DFT results

r²SCAN predicts that TmMg8 (C2/m) has a theoretical density of 2.85 g/cm3 and a DOS(E_F) of 0.47 per eV per atom.
Experiment gives YPO4 (I41/amd) a band gap of 8.1 eV. HSE gives scheelite-type YPO4 a computed E_g^dir of 7.35 eV.
r²SCAN predicts that YCu4O8Cl (I4/mmm) has a computed band gap of 0.00 eV.
As measured, MnS (F-43m) has a volume of 21.95 Å³/atom (diffraction). r²SCAN predicts that γ-MnS (P63mc) has a mean atomic volume of 21.4 Å³ per atom.